Simulation summary

Sr3InAs3 (space group Pnma)
functional: r2SCAN+rVV10
calculated band gap: 0.88 eV

vanadium(V) oxide (space group Cc)
functional: r2SCAN+D4
calculated band gap: 1.90 eV
measured: V2O5 (orthorhombic layered (Pmmn)): optical gap = 2.38 eV (optical reflectance)

CdPtO3 (space group Cmcm)
functional: HSE
calculated band gap: 2.39 eV

NaSi3As3 (space group Cmc21)
functional: DD-r2SCANH with spin-orbit coupling
calculated band gap: 1.67 eV

Ag2Au3 (space group P4/m)
functional: r²SCAN
calculated band gap: 0.00 eV

TlGe2PTe4 (space group R3m)
functional: r²SCAN
calculated band gap: 0.37 eV

Ag2CdSnTe4 (space group I-42m)
functional: HSE06+D3
calculated band gap: 0.70 eV

Pb2GeS4 (space group P21)
functional: an optimally tuned hybrid with spin-orbit coupling
calculated band gap: 2.25 eV
measured: Pb2GeS4 (α, monoclinic, P21/c): band gap = 2.29 eV